{"formula": "Er2MnGe3", "sg": "#70", "xc": "DFT (PBE)", "energy of formation [eV/atom]": -0.51}
{"formula": "SnSSe", "case": "2D form, uniaxially strained in-plane by +2.25%, normal to a shortest lattice vector", "xc": "WC", "theoretical smallest direct gap [eV]": 0.908}
{"formula": "TaNbN2", "sg": "#187", "case": "P-6m2 site ordering, fraction of unlike pairs = 25%", "xc": "DFT-LDA", "density of states within about 0.4 eV of the Fermi level [states/eV per atom]": 0.099}
{"formula": "L11 NiCu", "xc": "LAK", "volume [Å³/atom]": 11.6}
{"formula": "Pb3SSe2", "sg": "P-3m1", "xc": "DFT (PBEsol)", "shear modulus (Hill average) [GPa]": 31.09, "Young's modulus (Hill average) [GPa]": 78.68, "elastic constant C11 [GPa]": 95.40, "elastic constant C12 [GPa]": 28.78, "elastic constant C13 [GPa]": 43.56}
{"formula": "Na5LiS6", "sg": "Amm2", "case": "-2.25% biaxial strain in the (001) plane", "xc": "DFT (PBE)", "mean electron mass [m_e]": 0.34}
{"formula": "ZrMo2ReS8", "sg": "#156", "case": "under biaxial strain of -2.4% in the (0001) plane", "xc": "GFN1-xTB (tight binding)", "remark": "doubtful: it relaxed to a cell whose proportions differ from the given one's by over 8%", "density of states within about 0.4 eV of the Fermi level [states/eV per atom]": 0.263, "energy relative to the unstrained cell [meV/atom]": 13.12, "mean in-plane stress, positive in tension [GPa]": -4.863}
{"formula": "HgB2TiO6", "sg": "#148", "case": "under biaxial strain of +1.5% in the (0001) plane", "xc": "DFT (PBE)", "energy relative to the unstrained cell [meV/atom]": 4.089, "mean in-plane stress, positive in tension [GPa]": 4.033}
{"formula": "In7P", "sg": "#187", "xc": "PET-MAD-S 1.6 (machine-learned potential)", "remark": "doubtful: it relaxed to a cell whose proportions differ from the given one's by over 8%", "energy of formation [eV/atom]": 0.12}
{"formula": "Co2Te3O8", "sg": "#15", "xc": "DFT (PBEsol)", "volume [Å³/atom]": 13.9}
{"formula": "GeZrO4", "sg": "P21/c", "measured": "GeZrO4 (I41/a): bulk modulus = 238 GPa (high-pressure angle-dispersive powder X-ray diffraction)", "xc": "rigid-ion Morse (force field)", "bulk modulus [GPa]": 264}
{"formula": "Zr2N2O", "sg": "P21/m", "case": "started as P21/m", "xc": "DFT (PBE)", "energy of formation [eV/atom]": -2.03}
{"formula": "WCrAl10", "sg": "#149", "xc": "DFT (PBE)", "density of states within about 0.4 eV of the Fermi level [states/eV per atom]": 0.251}
{"formula": "HfTiSi4", "sg": "#38", "case": "+2% [100] uniaxial strain, lateral dimensions fixed", "xc": "DFT (PBEsol)", "density of states within about 0.2 eV of the Fermi level [states/eV per atom]": 0.243, "energy relative to the unstrained cell [meV/atom]": 5.357, "uniaxial stress, positive in tension [GPa]": 5.793}
{"formula": "In2PN", "sg": "R3m", "xc": "DFT (r2SCAN)", "volume [Å³/atom]": 20.4}
{"formula": "InBeN", "sg": "#64", "xc": "PET-MAD-S 1.6 (machine-learned potential)", "energy of formation [eV/atom]": -0.47}